{"formula": "ScGa₃O₆", "sg": "R3, No. 146", "case": "carriers: electrons", "xc": "a model fitted to full electron-phonon transport (PBEsol, on bands fitted to HSE06's)", "optimized power factor S²σ for electron doping (directional mean, model calibrated on full matrix elements) [μW/(cm K²)]": 5.6}
{"formula": "tetragonal barium carbide", "sg": "I4/mmm, No. 139", "xc": "DFT (r2SCAN)", "magnetization M [μ_B/atom]": 0.0}
{"formula": "Gd₉Ti₆NbO₂₈", "sg": "R-3m, No. 166", "xc": "DFT (r2SCAN)", "average volume per atom [Å³/atom]": 12}
{"formula": "Mg3W3Si4O10S6F2", "sg": "Cm", "xc": "DD-r²SCANH with spin-orbit coupling", "difference between the lowest direct and fundamental band gaps (E_dir − Eg) in DD-r2SCANH [eV]": 0.31}
{"formula": "rutile-type ZrO2", "sg": "P42/mnm", "xc": "r²SCAN with independent particles and G0W0's gap, where absorption reaches 1 per μm", "remark": "0.71 eV above the gap", "E(α = 1 μm⁻¹) [eV]": 6.35}
{"formula": "nickel gallate (NiGa₂O₄)", "sg": "Imma, No. 74", "xc": "r²SCAN+U+rVV10", "bulk modulus B0 [GPa]": 216}
{"formula": "In₃Te", "sg": "R-3m, No. 166", "case": "spin-orbit: if heavy", "xc": "the Boltzmann equation for a metal (on r²SCAN's electron-phonon coupling, with PBEsol's spin-orbit correction)", "phonon-limited electrical resistivity at 300 K (r2SCAN, including any spin-orbit correction) [μΩ·cm]": 25.14, "minimum over directions of the phonon-limited resistivity ρ at 300 K (r2SCAN, with SOC correction if any) [μΩ·cm]": 23.57, "ρ_max/ρ_min over directions (r2SCAN, SOC-corrected where applicable)": 1.10, "electron mean free path λ at 300 K (r2SCAN, with any SOC correction) [nm]": 6.2, "Drude relaxation time at 300 K (r2SCAN, with any spin-orbit correction) [fs]": 5.5, "r2SCAN square-wire resistivity ρ (w = 8 nm, T = 300 K, any SOC correction included) [μΩ·cm]": 40.3}
{"formula": "K₃La₂O₄", "sg": "P-3m1, No. 164", "xc": "DFT (r2SCAN)", "magnetization M [μ_B/atom]": 0.0}
{"formula": "RbLuF₄", "sg": "Pmma, No. 51", "xc": "DFT (r2SCAN)", "electronic dielectric constant": 2.09, "minimum optical phonon frequency at q = 0 [cm^-1]": -32, "highest Γ-point phonon frequency including LO–TO splitting [cm^-1]": 531}
{"formula": "Mn₃Ni₂Zn", "sg": "C2/m, No. 12", "xc": "DFT (r2SCAN)", "shear elastic modulus [GPa]": 67, "Young's modulus (Y) [GPa]": 171}
{"formula": "VO(OH)", "sg": "Cmc21", "lab value": "VO(OH) (montroseite, Pnma): density 4 g/cm³", "xc": "r²SCAN+rVV10", "ρ_calc [g/cm³]": 3.84, "formation energy ΔEcp relative to the most competing phases [meV atom⁻¹]": 33, "cohesion energy [eV/atom]": 5.32}
{"formula": "Zn₄B₆O₁₃", "sg": "I-43m, No. 217", "case": "temperature: 300", "xc": "DFT (r2SCAN)", "4-phonon to total scattering rate ratio for heat-carrying modes (phonon BTE, r2SCAN, 300 K) [%]": 3.7}
{"formula": "Ag₃Cd₃Ga₁₁Te₂₀", "sg": "P1, No. 1", "xc": "r²SCAN+rVV10", "ρ_calc [g/cm³]": 5.72, "formation energy ΔEcp relative to the most competing phases [meV atom⁻¹]": 37, "cohesion energy [eV/atom]": 2.98}
{"formula": "CuZn₂(AsO₄)₂", "sg": "P-1, No. 2", "lab value": "volume 12.06 Å³/atom (diffraction)", "xc": "r²SCAN+U", "average volume per atom [Å³/atom]": 12}
{"formula": "Si₃PON₅", "sg": "P2₁, No. 4", "xc": "DFT (r2SCAN)", "magnetization M [μ_B/atom]": 0.0}
{"formula": "mercurous tungstate (Hg₂WO₄)", "sg": "P2₁/c, No. 14", "xc": "r²SCAN with independent particles and HSE06's gap, at long wavelengths", "Δn(ω→0) in the IPA": 0.204, "independent-particle refractive index in the long-wavelength limit": 2.06}
{"formula": "ZnGe3Sb2", "sg": "P-421m", "xc": "DFT (r2SCAN)", "heat of formation [eV/atom]": 0.1}
{"formula": "AlN", "sg": "F-43m", "case": "temperature: 300", "lab value": "AlN (2H, P63mc): thermal conductivity 2.85 W/(cm K)", "xc": "Boltzmann equation in r²SCAN", "directionally averaged lattice contribution to the thermal conductivity at 300 K (DFT, r2SCAN) [W/mK]": 312.6, "minimum principal component of κph(300 K) from the BTE at the r²SCAN level [W/mK]": 312.63, "highest-to-lowest directional ratio of lattice thermal conductivity κl at 300 K obtained by solving the BTE with r2SCAN force constants": 1.00, "mean phonon Γ/ω at 300 K (r2SCAN BTE) [%]": 0.18, "proportion of κL due to wave-like phonon tunnelling at 300 K (Boltzmann equation, r2SCAN) [%]": 0.56}
{"formula": "Ag2MgGeTe4", "sg": "I-42m", "xc": "DFT (r2SCAN)", "ρ_calc [g/cm³]": 5.34, "formation energy ΔEcp relative to the most competing phases [meV atom⁻¹]": 15, "cohesion energy [eV/atom]": 2.87}
{"formula": "Ba₄Zn₄Sn₁₉", "sg": "I-43m, No. 217", "xc": "r²SCAN+rVV10", "heat of formation [eV/atom]": -0.3}
{"formula": "B₂AsP", "sg": "I-42d, No. 122", "xc": "DFT (r2SCAN)", "average volume per atom [Å³/atom]": 13}
{"formula": "Li₂Ba₂Sr₉As₂Te₉", "sg": "I4/mmm, No. 139", "case": "temperature: 300", "xc": "Boltzmann equation in PET-MAD, on a structure that the potential relaxed and DFT didn't", "average phonon thermal conductivity at 300 K from Boltzmann transport with an ML potential [W/mK]": 3.89, "MLIP-BTE average κ_lat at 300 K with no isotope scattering [W/mK]": 3.96, "mean relative phonon linewidth at 300 K (BTE, machine-learning potential) [%]": 1.59, "wave-like tunneling fraction of κL at 300 K from the Boltzmann transport equation with a machine learning potential [%]": 6.36, "4-phonon scattering normalised by total scattering for heat-transporting modes at 300 K (phonon Boltzmann equation, MLFF) [%]": 11.8, "Λ at κ_cum/κL = 0.5 (MLP-based phonon BTE, 300 K) [nm]": 16.8}
{"formula": "AlTiO₂(BO₃)", "sg": "P2₁/c, No. 14", "xc": "r²SCAN+U", "heat of formation [eV/atom]": -3.1}
{"formula": "Pt₃Hf₃Re₈Se₁₂S₁₆(01-1) slab", "sg": "P-1, No. 2", "xc": "r²SCAN+rVV10", "E_surf [J m⁻²]": 0.9}
{"formula": "NaLaSn₂(P₂S₆)₂", "sg": "P1, No. 1", "xc": "DFT (r2SCAN)", "theoretical bandgap [eV]": 2.5}
{"formula": "KNiF5", "sg": "Pna21", "case": "no spin", "xc": "DFT (r2SCAN)", "average volume per atom [Å³/atom]": 14}
{"formula": "aluminum arsenate (AlAsO₄)", "sg": "I4₁md, No. 109", "case": "(310) surface", "xc": "DFT (r2SCAN)", "E_surf [J m⁻²]": 1.3}
{"formula": "Ti2Pt2AlSb", "sg": "I-42d", "case": "(110) surface", "xc": "DFT (PBEsol)", "work function Φ [eV]": 4.2}
{"formula": "YMg(CN₂)N", "sg": "R3m, No. 160", "xc": "DFT (r2SCAN)", "heat of formation [eV/atom]": -1.1}
{"formula": "Pt₂ThSe₄", "sg": "P4/mnc, No. 128", "xc": "DFT (r2SCAN)", "magnetization M [μ_B/atom]": 0.0}
{"formula": "RhBe₈Ga", "sg": "R-3m, No. 166", "xc": "DFT (r2SCAN)", "bulk modulus B0 [GPa]": 146}
{"formula": "MgZr₆S₈", "sg": "Fm-3m, No. 225", "xc": "DFT (r2SCAN)", "magnetization M [μ_B/atom]": 0.0}